Computed values

formula  space group  system  functional  remark  result  experimental value
TiFe2NiSi3  C2/m  -  r²SCAN  -  theoretical density 5.77 g cm⁻³; crystal binding energy relative to isolated atoms 4.94 eV/atom; total density of states (TDOS) at EF 0.359 per eV per atom  -
Li3PrAs2  P-3m1  start: HSE06  G0W0 from HSE06  4f levels left out  smallest direct quasiparticle gap from G0W0 on top of HSE06 1.70 eV; difference between the lowest direct and fundamental band gaps (E_dir − Eg) from G₀W₀ on top of HSE06 0.75 eV  -
Eu3SnI8  R-3m  -  r²SCAN+rVV10  the magnetic order is undecided  total magnetic moment per atom 1.8 μ_B/atom  -
TeOF2  P41  -  r²SCAN+rVV10  -  volume per atom 16 Å³ per atom  TeOF2 (P21): volume 15.07 Å³/atom (diffraction)
LaSn2  I41/amd  -  GGA-PBE  -  heat of formation -0.7 eV/atom  -
barium tungsten oxide  I-42m  -  HSE  -  theoretical bandgap 6.3 eV  -
Ag2GeTe3  Cc  gap: HSE06, wavelength: 589, thickness: 500  r²SCAN+rVV10 with independent particles and HSE06's gap  -  ion-clamped dielectric constant within the independent-particle approximation (IPA) 14.99  -
PmAu5Zn  P4/nmm  -  r²SCAN  4f moments left out  total magnetic moment per atom 0.0 μ_B/atom  -
YMoN3  Pna21  -  r²SCAN  -  volume per atom 12 Å³ per atom  -
UIrZn  P-62m  -  r²SCAN  -  heat of formation -0.5 eV/atom  -
BaAuAs  P63/mmc  -  HSEsol  -  theoretical bandgap 0.0 eV  -
SrRuVO5  C2/c  -  r²SCAN  -  heat of formation -2.3 eV/atom  -
LuZr5Ga4  P4/m  -  r²SCAN  -  largest local moment 0.14 μB; saturation magnetization 0.04 T; abs((N_↑ − N_↓)/(N_↑ + N_↓)) at EF 3 %; ferromagnetic stabilization energy relative to the lowest competing magnetic order 2 meV per magnetic atom  -
trilithium niobate  I-42m  spin-unpolarized  r²SCAN  -  volume per atom 11 Å³ per atom  Li3NbO4 (C2/m): volume 9.48 Å³/atom (300 K, diffraction)
LuAuTe2  C2/m  -  r²SCAN+rVV10  -  volume per atom 35 Å³ per atom  -
calcium wolframate  I41/a  -  G0W0 with the Bethe-Salpeter equation (from r²SCAN)  -  theoretical Eg^opt (G0W0+BSE) 5.08 eV; energy of the lowest-lying direct excitonic state at the G₀W₀+BSE level 5.08 eV; theoretical exciton binding energy included in the optical gap 1.49 eV  -